{"compound": "Al3AsSb2", "space_group": "P3m1", "system": "uniaxially strained by +1.5% along [11-20]", "method": "PBE", "V/N [Å^3/atom]": 28.2}
{"compound": "Pd3Ni5Ge2Si2", "space_group": "P3m1", "method": "PBEsol", "formation energy from the elements [eV/atom]": -0.44}
{"compound": "L12 MnPt3", "method": "r2SCAN", "magnetic moment [μB per atom]": 1.16, "expt.": "net moment 1.01 μB/atom (give or take 0.08, on a bulk sample)"}
{"compound": "Pb2GaTaN4", "space_group": "P4mm", "system": "at 6 GPa", "method": "HSE06@PBE", "calculated electronic band gap [eV]": 1.00}